{"formula": "InKTe2", "sg": "I4/mcm", "case": "neutral missing Te atom (V_Te), 32-atom host supercell", "xc": "PBE0@PBE", "calculated widest gap near the Fermi level [eV]": 2.116, "calculated gap between filled and empty levels [eV]": 2.116}
{"formula": "ordered AlP0.2As0.6Sb0.2", "sg": "R3m", "case": "neutral Sb on the As site (Sb_As) (site 2 of 3), 70-atom host supercell", "xc": "HSE06+D3(BJ)-ATM", "calculated widest gap near the Fermi level [eV]": 1.203, "calculated gap between filled and empty levels [eV]": 1.203}
{"formula": "ordered Hf0.5Zr0.5O2", "sg": "P-4m2", "xc": "SCAN", "calculated widest gap near the Fermi level [eV]": 4.828, "calculated gap between filled and empty levels [eV]": 4.828}
{"formula": "ordered Ge0.5Si0.5O2", "sg": "Cmmm", "case": "-1.5% biaxial strain in the (001) plane, {001} in the parent tetragonal cell", "xc": "DFT-PBEsol", "calculated widest gap near the Fermi level [eV]": 3.262, "calculated gap between filled and empty levels [eV]": 3.262}
{"formula": "Al3Ga3P5As", "sg": "Pmm2", "xc": "DFT-PBE", "calculated widest gap near the Fermi level [eV]": 1.423, "calculated gap between filled and empty levels [eV]": 1.423}
{"formula": "gallium(II) sulfide (GaS)", "sg": "R-3m", "case": "Pb substituting for Ga (Pb_Ga), 1 in every 14 substituted", "xc": "PBE+D3(BJ)", "calculated widest gap near the Fermi level [eV]": 0.506, "calculated gap between filled and empty levels [eV]": 0.000, "measured": "GaS (3-layer polytype, R-3m): band gap 2.55 eV (film, room-temperature photoluminescence)"}
{"formula": "Zn2MgS2Se", "sg": "P3m1", "case": "neutral Se on the Mg site (Se_Mg), +1.5% biaxial strain in the (0001) plane of the ordered structure, 24-atom supercell", "xc": "DFT-PBE", "calculated widest gap near the Fermi level [eV]": 0.902, "calculated gap between filled and empty levels [eV]": 0.902}
{"formula": "InAl2P3", "sg": "P3m1", "case": "Ge substituting for Al (site 2 of 2), 1 in 8", "xc": "B3LYP", "calculated widest gap near the Fermi level [eV]": 0.752, "calculated gap between filled and empty levels [eV]": 0.000}
{"formula": "cadmium diphosphide (CdP2)", "sg": "I4_122", "xc": "RPBE", "calculated widest gap near the Fermi level [eV]": 0.699, "calculated gap between filled and empty levels [eV]": 0.699, "measured": "CdP2 (P43212): band gap 2.02 eV (single crystal, 293 K)"}
{"formula": "In3GaN4", "sg": "P-43m", "case": "Pb substituting for In, 1 in 12", "xc": "optB88-vdW", "calculated widest gap near the Fermi level [eV]": 0.308, "calculated gap between filled and empty levels [eV]": 0.000}
{"formula": "ordered Sc0.5In0.5N", "sg": "R-3m", "case": "-2% biaxial epitaxial strain on (0001), i.e. {111} referred to the cubic parent cell", "xc": "WC", "calculated widest gap near the Fermi level [eV]": 1.645, "calculated gap between filled and empty levels [eV]": 1.645}
{"formula": "ZnCdGaAl3O8", "sg": "R3m", "xc": "HSE06@PBE", "calculated widest gap near the Fermi level [eV]": 4.599, "calculated gap between filled and empty levels [eV]": 4.599}
{"formula": "monoclinic yttrium oxide", "xc": "HSEsol", "calculated widest gap near the Fermi level [eV]": 5.489, "calculated gap between filled and empty levels [eV]": 5.489, "measured": "Y2O3 (cubic, Ia-3): band gap 5.6 eV"}
{"formula": "Sn3TiO8", "sg": "C222", "case": "neutral missing O atom (V_O) (site 2 of 3), 36-atom host supercell", "xc": "r2SCANh", "calculated widest gap near the Fermi level [eV]": 2.857, "calculated gap between filled and empty levels [eV]": 2.857}
{"formula": "AlInMgO4", "sg": "R3m", "case": "Zn substituting for Mg (Zn_Mg), 1 in every 4 substituted", "xc": "HSE06@PBE", "calculated widest gap near the Fermi level [eV]": 3.890, "calculated gap between filled and empty levels [eV]": 3.890}
{"formula": "BN", "sg": "Fmm2", "xc": "HSE06@PBE", "calculated widest gap near the Fermi level [eV]": 4.607, "calculated gap between filled and empty levels [eV]": 4.607, "measured": "BN (hexagonal, P63/mmc): band gap 5.97 eV (single crystal)"}
{"formula": "SnTiBa2O6", "sg": "Fm-3m", "xc": "HSEsol", "calculated widest gap near the Fermi level [eV]": 4.545, "calculated gap between filled and empty levels [eV]": 4.545}
{"formula": "ordered Al0.5Ga0.5CuO2", "sg": "P-3m1", "case": "neutral missing Ga atom (V_Ga), 32-atom host supercell", "xc": "HSE03", "calculated widest gap near the Fermi level [eV]": 1.680, "calculated gap between filled and empty levels [eV]": 0.000, "net spin moment of the cell [μB]": 3, "largest spin moment on one atom [μB]": 0.250, "measured": "undoped Al0.5Ga0.5CuO2 (alloy, R-3m): band gap 2.84 eV (optical absorption)"}
{"formula": "ordered W0.25Mo0.75S2", "sg": "Pmm2", "case": "neutral missing S atom (V_S) (site 2 of 4), 24-atom host supercell", "xc": "HSE06@PBE", "calculated widest gap near the Fermi level [eV]": 0.761, "calculated gap between filled and empty levels [eV]": 0.761}
{"formula": "SnMg2S3", "sg": "Immm", "case": "neutral missing S atom (V_S) (site 1 of 2), 30-atom host supercell", "xc": "DFT-HSE06", "calculated widest gap near the Fermi level [eV]": 0.891, "calculated gap between filled and empty levels [eV]": 0.891}
{"formula": "beta-TaNO", "sg": "P21/c", "xc": "PBE0@PBE", "calculated widest gap near the Fermi level [eV]": 3.938, "calculated gap between filled and empty levels [eV]": 3.938, "measured": "band gap 2.4 eV"}
{"formula": "ordered Ge1.5Si1.5N4", "sg": "P-6", "case": "neutral Si on the Ge site (Si_Ge), 28-atom host supercell", "xc": "rVV10", "calculated widest gap near the Fermi level [eV]": 3.058, "calculated gap between filled and empty levels [eV]": 3.058}
{"formula": "Ge3N4", "sg": "I-43d", "xc": "DFT-HSE06", "calculated widest gap near the Fermi level [eV]": 2.976, "calculated gap between filled and empty levels [eV]": 2.976}
{"formula": "HCdOCl", "sg": "P63mc", "case": "neutral H vacancy, 32-atom cell", "xc": "RPBE", "calculated widest gap near the Fermi level [eV]": 2.207, "calculated gap between filled and empty levels [eV]": 0.464}
{"formula": "ilmenite sodium bismuthate", "case": "Hg substituting for Na (Hg_Na), 1 in every 6 substituted", "xc": "optB88-vdW", "calculated widest gap near the Fermi level [eV]": 0.239, "calculated gap between filled and empty levels [eV]": 0.000, "measured": "undoped NaBiO3 (R-3): band gap 2.6 eV"}
{"formula": "ordered Ga0.75Al0.25P0.5As0.5", "sg": "P1", "case": "Zn substituting for Al (Zn_Al), 1 in every 4 substituted", "xc": "DFT-r2SCAN", "calculated widest gap near the Fermi level [eV]": 1.625, "calculated gap between filled and empty levels [eV]": 0.000}
{"formula": "Cd3SSeTe", "sg": "P3m1", "case": "neutral missing Cd atom (V_Cd) (next to 3 S and 1 Te), 36-atom host supercell", "xc": "vdW-DF", "remark": "doubtful: the moment doesn't fit the electron count, so bands are partly filled on this k-mesh", "calculated widest gap near the Fermi level [eV]": 0.482, "calculated gap between filled and empty levels [eV]": 0.000}
{"formula": "GaInO3", "sg": "Cm", "case": "neutral Cu interstitial defect (Cu_i), 30-atom host supercell", "xc": "DFT-r2SCAN", "calculated widest gap near the Fermi level [eV]": 0.688, "calculated gap between filled and empty levels [eV]": 0.000, "measured": "undoped GaInO3 (β-Ga2O3 type, C2/m): band gap 3.3 eV (approximate)"}
{"formula": "ordered AlSb0.5As0.5", "sg": "P-4m2", "xc": "HSE06@PBE", "calculated widest gap near the Fermi level [eV]": 1.296, "calculated gap between filled and empty levels [eV]": 1.296}
{"formula": "CdCs2Se2O6", "sg": "R-3m", "xc": "mBJ", "calculated widest gap near the Fermi level [eV]": 5.339, "calculated gap between filled and empty levels [eV]": 5.339}
{"formula": "ordered Mg0.5Zn0.5Se", "sg": "P6_3mc", "xc": "TASK", "calculated widest gap near the Fermi level [eV]": 3.311, "calculated gap between filled and empty levels [eV]": 3.311}
{"formula": "ordered W0.25Mo0.75SSe", "sg": "P3m1", "xc": "DFT-HSE06", "calculated widest gap near the Fermi level [eV]": 1.058, "calculated gap between filled and empty levels [eV]": 1.058}